Computed values

When SrMgCl4 (P2/c) is calculated with DFT-HSE06, the computed minimum direct energy gap is 6.54 eV.
We ran DFT-HSE06 on wurtzite-stannite copper zinc silicon selenide and found that its computed minimum direct energy gap is 1.73 eV and its computed band gap with SOC is 1.69 eV. Experiment gives it a smallest direct gap of 2.35 eV (wurtz-stannite, 300 K) and a band gap of 2.2 eV (orthorhombic, wurtzite-derived).
We ran r2SCAN+U on Y2VO5 (C2/c, #15) and found that its computed minimum direct energy gap is 1.20 eV.
When BeZnSn2As4 (I-4) is calculated with DFT-HSE06, the computed minimum direct energy gap is 1.15 eV.
We ran DFT-HSE06 on SrY2Si3O10 (P-1, #2) and found that its computed minimum direct energy gap is 6.98 eV.
We ran DFT-HSE06 on Ra3Si6O9N4 (P3, #143) and found that its computed minimum direct energy gap is 5.91 eV and its computed band gap with SOC is 5.65 eV.
We ran DFT-HSE06 on Sr3Ge2O7 (I4/mmm, #139) and found that its computed minimum direct energy gap is 3.94 eV and its computed band gap with SOC is 3.38 eV.
When ScGa3N4 (Cm, #8) is calculated with DFT-HSE06, the computed minimum direct energy gap is 3.46 eV, the computed band gap with SOC is 3.40 eV, the ρ is 5.31 g/cm^3 and the energy relative to competing phases is 133 meV/atom.
We ran DFT-HSE06 on K2CdGeTe4 (I-42m, #121) and found that its computed minimum direct energy gap is 1.31 eV.
When Cs3Nd(PO4)2 (P21/m, #11) is calculated with DFT-HSE06 (remark: 4f levels left out), the computed minimum direct energy gap is 6.66 eV and the computed band gap with SOC is 6.53 eV.
When lithium aluminum telluride (I-42d, #122) is calculated with HSE06+D3, the computed minimum direct energy gap is 2.94 eV, the ρ is 4.29 g/cm^3 and the energy relative to competing phases is -49 meV/atom.
We ran DFT-HSE06 on pyrochlore gadolinium hafnate and found that its computed minimum direct energy gap is 5.04 eV.
We ran DFT-HSE06 on spinel CuIn5S8 and found that its computed minimum direct energy gap is 1.17 eV. In the lab, CuIn5S8 (alloy, Fd-3m) shows a smallest direct gap of 1.62 eV (300 K, photoresponse edge of a surface barrier).
We ran DFT-HSE06 on MgWF6 (R-3, #148) and found that its computed minimum direct energy gap is 2.18 eV.
When Cu2HgGeTe3Se (Cm, #8) is calculated with DFT-HSE06, the computed minimum direct energy gap is 0.39 eV.
We ran DFT-HSE06 on zincblende GeSi (F-43m, #216) and found that its computed minimum direct energy gap is 2.55 eV and its computed band gap with SOC is 1.03 eV. Experiment gives Si0.5Ge0.5 (alloy, amorphous) an optical gap of 1.45 eV (film, hydrogenated a-Si,Ge:H, about 50 at.% Ge, glow discharge, Tauc plot).
When KLiS (P63/mmc, #194) is calculated with DFT-HSE06, the computed minimum direct energy gap is 3.84 eV.
When Mg2CdZn2Se5 (Cmc21, #36) is calculated with DFT-HSE06, the computed minimum direct energy gap is 2.77 eV.
We ran DFT-HSE06 on Zn4TeS3 (R3m) and found that its computed minimum direct energy gap is 1.14 eV, its ρ is 4.56 g/cm^3 and its energy relative to competing phases is 61 meV/atom.
When Sr3Cu2O5 (Immm, #71) is calculated with r2SCAN+U, the computed minimum direct energy gap is 1.71 eV.
We ran DFT-HSE06 on SnGe2O6 (C2/c, #15) and found that its computed minimum direct energy gap is 4.33 eV.
When Ba2ZnF6 (I4/mmm, #139) is calculated with DFT-HSE06, the computed minimum direct energy gap is 8.12 eV.
When InGaSnO5 (P2/m, #10) is calculated with DFT-HSE06, the computed minimum direct energy gap is 3.29 eV, the ρ is 6.22 g/cm^3 and the energy relative to competing phases is 9 meV/atom.
We ran DFT-HSE06 on SrP8 (P-1, #2) and found that its computed minimum direct energy gap is 1.68 eV.
When MgAl2SiN4 (I-42m, #121) is calculated with DFT-HSE06, the computed minimum direct energy gap is 4.69 eV, the ρ is 3.22 g/cm^3 and the energy relative to competing phases is 44 meV/atom.
We ran DFT-HSE06 on AlSiSe (R-3m, #166) and found that its computed minimum direct energy gap is 2.38 eV.
When InGa2AlO6 (Pna21) is calculated with DFT-r2SCAN, the computed minimum direct energy gap is 3.09 eV.
We ran HSE06+D3 on AgCuInGaTe4 (I-4, #82) and found that its computed minimum direct energy gap is 1.27 eV, its ρ is 6.18 g/cm^3 and its energy relative to competing phases is 4 meV/atom.
We ran DFT-HSE06 on Nd2Te4O11 (C2/c, #15) (remark: 4f levels left out) and found that its computed minimum direct energy gap is 4.92 eV.
When Mg2ScCr3Se8 (R-3m) is calculated with DFT-HSE06, the computed minimum direct energy gap is 2.19 eV and the computed band gap with SOC is 1.74 eV.
We ran DFT-HSE06 on BaSc2Si3O10 (P21/m, #11) and found that its computed minimum direct energy gap is 6.88 eV.
When LaSnO (R-3m, #166) is calculated with DFT-HSE06, the computed minimum direct energy gap is 0.94 eV, the ρ is 6.48 g/cm^3 and the energy relative to competing phases is 96 meV/atom.